Computed values

WC predicts that anatase TiO2 (at a pressure of 9 GPa) has a volume per atom of 10.8 Å³/atom. Experimentally, TiO2 (I41/amd) at ambient pressure has a volume of 11.35 Å³/atom (298 K, diffraction).